We ran DFT-PBEsol on Hf2CO (R-3m) and found that its unit-cell edge length a is 3.223 Å and its c-axis length is 15.85 Å.

When Pd substituting for Co in Heusler TiCo2Sn (Fm-3m) (1 in 16) is calculated with DFT-PBEsol, the unit-cell edge length a is 6.030 Å, the average bond length at the dopant site (8 nearest neighbors) is 2.666 Å and the change in average atomic volume is 1.349 %.

When HfTiCN (P4/mmm) ((001) biaxial strain ε∥ = +0.5%, ordered-cell indexing) is calculated with DFT-PBE, the unit-cell edge length a is 3.153 Å and the c-axis length is 4.494 Å.

When Cd substituting for In in In2S3 (R-3c) (1 in 12) is calculated with DFT (LDA), the unit-cell edge length a is 6.515 Å, the c-axis length is 17.54 Å, the average bond length at the dopant site (6 nearest neighbors) is 2.635 Å and the change in average atomic volume is 0.106 %.

We ran DFT-r2SCAN on Ge3Si (P3m1) and found that its unit-cell edge length a is 3.956 Å and its c-axis length is 12.99 Å.

When W-site Ta (Ta_W) in MoWSe3Te (P3m1) (1/4 substitution) is calculated with rev-vdW-DF2, the unit-cell edge length a is 3.384 Å, the c-axis length is 13.18 Å, the average bond length at the dopant site (6 nearest neighbors) is 2.663 Å and the change in average atomic volume is 0.592 %.

When Sn3HfS8 (R-3m) is calculated with DFT-PBE, the unit-cell edge length a is 7.456 Å and the c-axis length is 18.13 Å.

We ran DFT-PBEsol on L12 AuCu3 (Pm-3m) and found that its unit-cell edge length a is 3.715 Å. Measurements on it find a = 3.747 Å (L1_2).

When SnCuAg2 (P2_1/m) is calculated with DFT-PBEsol, the unit-cell edge length a is 4.871 Å, the length of lattice vector b is 4.563 Å, the c-axis length is 5.995 Å, the density is 9.920 g/cm³, the mean nearest-neighbor separation is 2.736 Å and the β (conventional cell) is 90.15 degrees.

When inverse perovskite BaLiH3 is calculated with DFT-PBEsol, the unit-cell edge length a is 3.947 Å, the density is 3.979 g/cm³, the mean nearest-neighbor separation is 2.137 Å and the mean Ba–neighbor distance (12 nearest neighbors) is 2.791 Å. In the lab, BaLiH3 (Pm-3m) shows a = 4.023 Å (cubic inverse perovskite, powder, diffraction) and a density of 3.756 g/cm³ (perovskite, X-ray powder diffraction).

We ran PBE+D3(BJ) on SnZrSe4 (C2/m) and found that its unit-cell edge length a is 13.59 Å, its length of lattice vector b is 3.770 Å, its c-axis length is 6.695 Å, its density is 5.772 g/cm³, its mean nearest-neighbor separation is 2.701 Å and its β (conventional cell) is 118.1 degrees.

We ran DFT-r2SCAN on ordered NiGa0.5Al0.5 (Fm-3m) and found that its unit-cell edge length a is 5.735 Å, its density is 7.541 g/cm³, its mean nearest-neighbor separation is 2.483 Å and its minimum distance between any two atoms is 2.483 Å.

We ran DFT-PBEsol on Au substituting for Mg (site 1 of 2) in MgZnO2 (Pmmm) (1 in 12) and found that its unit-cell edge length a is 3.043 Å, its length of lattice vector b is 4.241 Å, its c-axis length is 9.078 Å, its average bond length at the dopant site (6 nearest neighbors) is 2.282 Å and its change in average atomic volume is 2.222 %.

When Se substituting for S in rock-salt LaS (Fm-3m) (3.7% Se) is calculated with DFT-PBEsol, the unit-cell edge length a is 5.814 Å, the average bond length at the dopant site (6 nearest neighbors) is 2.971 Å and the change in average atomic volume is 0.395 %.

We ran DFT-PBE on In-site Cd (Cd_In) (next to 1 P and 3 Sb) in ordered InP0.5Sb0.5 (R3m) (7.14% Cd-doped) and found that its unit-cell edge length a is 4.413 Å, its c-axis length is 22.12 Å, its average bond length at the dopant site (4 nearest neighbors) is 2.723 Å and its change in average atomic volume is -0.647 %.

When In substituting for Sn (site 1 of 2) in a sheet of TaSn3Se8 (1 in 6) is calculated with DFT-r2SCAN, the unit-cell edge length a is 6.656 Å, the length of lattice vector b is 7.620 Å, the thickness between the outermost atoms is 3.164 Å, the average bond length at the dopant site (6 nearest neighbors) is 2.777 Å and the relative variation of the area per atom is -0.290 %.